First-principles data

ScYP2O8 in I-4m2 by PET-OMAD-S (machine-learned potential) -> B0 147 GPa
half-Heusler lithium zinc nitride by GGA-PBEsol -> B0 128 GPa
InB3P4 in I-42m by GFN1-xTB (tight binding) -> B0 120 GPa
MoWC in R3m by GGA-PBEsol -> B0 319 GPa
elpasolite Cs2NaScF6 in Fm-3m by GGA-PBEsol -> B0 40 GPa
wurtzite ZnS in P63mc, +1% biaxial strain in the (0001) plane by GGA-PBEsol -> B0 75 GPa [lab value: unstrained ZnS (P63mc): bulk modulus = 80 GPa (energy-dispersive x-ray diffraction in a diamond anvil cell)]
Mo2SiP in P-6m2 by GGA-PBEsol -> B0 225 GPa
pyrite-type FeTe2 in Pa-3 by PET-OMAD-S (machine-learned potential) -> B0 109 GPa
NiAs-type PtSb in P63/mmc by GGA-PBEsol -> B0 141 GPa
In2Au in Fm-3m by PET-OMAD-S (machine-learned potential) -> B0 68 GPa
TiTa3C4 in P4/mmm by PET-OMAD-S (machine-learned potential) -> B0 295 GPa
Zn2BeS2Se in P3m1 by GGA-PBEsol -> B0 77 GPa
NiAsSe in P2_13 by PET-OMAD-S (machine-learned potential) -> B0 112 GPa
ordered Sn0.25Si0.75 in P3m1 by PET-OMAD-S (machine-learned potential) -> B0 71 GPa
Na4H3I in Pm-3m by PET-OMAD-S (machine-learned potential) -> B0 17 GPa
fluorite cadmium difluoride in Fm-3m, external pressure of 2.5 GPa by PET-OMAD-S (machine-learned potential) -> B0 118 GPa [lab value: CdF2 (Fm-3m) at ambient pressure: bulk modulus = 106 GPa]